Calculated properties

Crystal; Space group; System; expt.; Theory; Result
ZrRu3C; Pm-3m; at 6 GPa; -; DFT (PBEsol); "lattice parameter a 4.020 Å; theoretical density 10.39 g/cm^3; mean NN distance 2.176 Å; distance from ruthenium to the closest atom in its first coordination shell 2.010 Å; longest Ru bond length in the first coordination shell 2.010 Å; (V − V_0)/V_0 -1.994 %"
PbBi2TiO6; R3; -1% biaxial strain in the (0001) plane; -; DFT (PBEsol); "lattice parameter a 5.817 Å; length of lattice vector c 15.23 Å; theoretical density 8.586 g/cm^3; mean NN distance 2.090 Å; distance from oxygen to the closest atom in its first coordination shell 1.884 Å; longest O bond length in the first coordination shell 2.718 Å"
rock-salt SrSe; Fm-3m; -; a = 6.232 Å, density 4.54 g/cm³; DFT (r2SCAN); "lattice parameter a 6.282 Å; theoretical density 4.463 g/cm^3; mean NN distance 3.141 Å"
CaNiC2O6; R-3; -; -; PBE+U; "lattice parameter a 4.835 Å; length of lattice vector c 16.10 Å"
MgLaLuO4; I4mm; at 6 GPa; -; DFT (r2SCAN); "lattice parameter a 3.765 Å; length of lattice vector c 11.95 Å; theoretical density 7.880 g/cm^3; mean NN distance 2.038 Å; distance from oxygen to the closest atom in its first coordination shell 1.883 Å; longest O bond length in the first coordination shell 2.273 Å"
ordered Sc0.8In0.2N; R-3m; -1.5% biaxial strain in the (0001) plane; -; DFT (PBEsol); "lattice parameter a 3.145 Å; length of lattice vector c 39.07 Å; theoretical density 5.428 g/cm^3; mean NN distance 2.224 Å; distance from indium to the closest atom in its first coordination shell 2.282 Å; longest In bond length in the first coordination shell 2.282 Å"
Nd2Li3Ag; R-3m; -; -; DFT (PBEsol); "lattice parameter a 5.556 Å; length of lattice vector c 14.88 Å; theoretical density 5.226 g/cm^3; mean NN distance 2.965 Å; distance from silver to the closest atom in its first coordination shell 2.953 Å; longest Ag bond length in the first coordination shell 3.251 Å"
ordered Sn0.8Ge0.2S0.2Te0.8; R3m; -; -; DFT (PBE); "lattice parameter a 4.382 Å; length of lattice vector c 55.19 Å; theoretical density 5.916 g/cm^3; mean NN distance 2.983 Å; distance from sulfur to the closest atom in its first coordination shell 2.821 Å; longest S bond length in the first coordination shell 3.060 Å"
Mg4NPCl2; I-4m2; -; -; DFT (PBEsol); "lattice parameter a 4.918 Å; length of lattice vector c 11.22 Å; theoretical density 2.607 g/cm^3; mean NN distance 2.333 Å"
ordered Mg0.5Zn0.5Te0.25Se0.75; R3m; -; -; DFT (PBEsol); "lattice parameter a 4.157 Å; length of lattice vector c 41.26 Å; theoretical density 4.388 g/cm^3; mean NN distance 2.518 Å"
NiWO4; Cmmm; spins ferromagnetic; -; rev-vdW-DF2; "lattice parameter a 6.387 Å; unit-cell parameter b 6.689 Å; length of lattice vector c 2.965 Å; theoretical density 8.036 g/cm^3; mean NN distance 1.936 Å"
ordered Ga0.5In0.5P0.5Sb0.5; R3m; +1.6% uniaxial strain along [0001]; -; DFT (PBEsol); "lattice parameter a 4.226 Å; length of lattice vector c 21.07 Å; theoretical density 5.157 g/cm^3; mean NN distance 2.486 Å; distance from antimony to the closest atom in its first coordination shell 2.622 Å; longest Sb bond length in the first coordination shell 2.847 Å"
LaYO3; P3m1; -2.4% biaxial strain in the (11-20) plane; -; DFT (PBE); "lattice parameter a 3.768 Å; length of lattice vector c 5.902 Å; theoretical density 6.162 g/cm^3; mean NN distance 2.312 Å; distance from yttrium to the closest atom in its first coordination shell 2.208 Å; longest Y bond length in the first coordination shell 2.248 Å"
TaNbAs2; Imm2; +0.5% biaxial strain in the (001) plane; -; DFT (r2SCAN); "lattice parameter a 3.459 Å; unit-cell parameter b 3.473 Å; length of lattice vector c 11.71 Å; theoretical density 10.01 g/cm^3; mean NN distance 2.620 Å; distance from niobium to the closest atom in its first coordination shell 2.621 Å"
W3MoSe8; P-6m2; -0.5% biaxial strain in the (0001) plane; -; PBE+D3(BJ); "lattice parameter a 3.264 Å; length of lattice vector c 25.60 Å; theoretical density 8.996 g/cm^3; mean NN distance 2.531 Å; distance from selenium to the closest atom in its first coordination shell 2.525 Å; longest Se bond length in the first coordination shell 2.533 Å"
BaAl2TiO6; R32; -; -; DFT (PBEsol); "lattice parameter a 5.290 Å; length of lattice vector c 13.31 Å; theoretical density 5.174 g/cm^3; mean NN distance 1.926 Å"